At the DFT-LDA level, the neutral point defect Sn_{Se} (next to 3 Nb) in SnNbS2Se2 [P3m1, no. 156] (24-atom supercell, referenced to the pure elements) (remark: doubtful: it includes the strain energy of another functional's geometry) shows an energy of formation of 1.5 eV.

At the GGA-PBE level, GaP (gallium phosphide) [R-3m, no. 166] shows a volume per atom of 21 Å³ per atom. In the lab, GaP (F-43m) shows a volume of 20.24 Å³/atom (diffraction).